With PBE, we obtain for Ta₆Ni₅B₄ [Immm] a volume per atom of 12.1 Å3/atom.

With r2SCAN, we obtain for Zr₂Ga₃ [Fdd2] a volume per atom of 17.9 Å3/atom. As measured, Zr2Ga3 (Fdd2) has a volume of 17.85 Å³/atom (diffraction).

Calculations on layered lithium iron(III) oxide with r2SCAN+U yield a volume per atom of 9.2 Å3/atom.

Calculations on lutetium(III) telluride (Lu₂Te₃) [Fddd] with r2SCAN+rVV10 yield a volume per atom of 32.5 Å3/atom.

With r2SCAN, we obtain for NiAs-type chromium antimonide [P6₃/mmc] a volume per atom of 20.9 Å3/atom. In the lab, it shows a volume of 19.88 Å³/atom (diffraction).

With r2SCAN, we obtain for Rh₃PdSi₄ [R3] a volume per atom of 13.1 Å3/atom.

Calculations on LiBi₃O₄Br₂ [Amm2] with optB86b-vdW yield a volume per atom of 19.0 Å3/atom.

With r2SCAN, we obtain for WPN₃ [C2/c] a volume per atom of 10.0 Å3/atom.

With r2SCAN, we obtain for LiSrCu₂F₇ [P1] a volume per atom of 12.6 Å3/atom.

With r2SCAN+U+rVV10, we obtain for KCr(C₂O₄)₂·2H₂O [C2/m] a volume per atom of 11.3 Å3/atom. Measurements on it find a volume of 11.79 Å³/atom (298 K, diffraction).

Calculations on rock-salt gadolinium monotelluride with r2SCAN yield a volume per atom of 30.2 Å3/atom.

With r2SCAN, we obtain for ScNi2H6 [P6/mmm] (no spin) a volume per atom of 6.8 Å3/atom.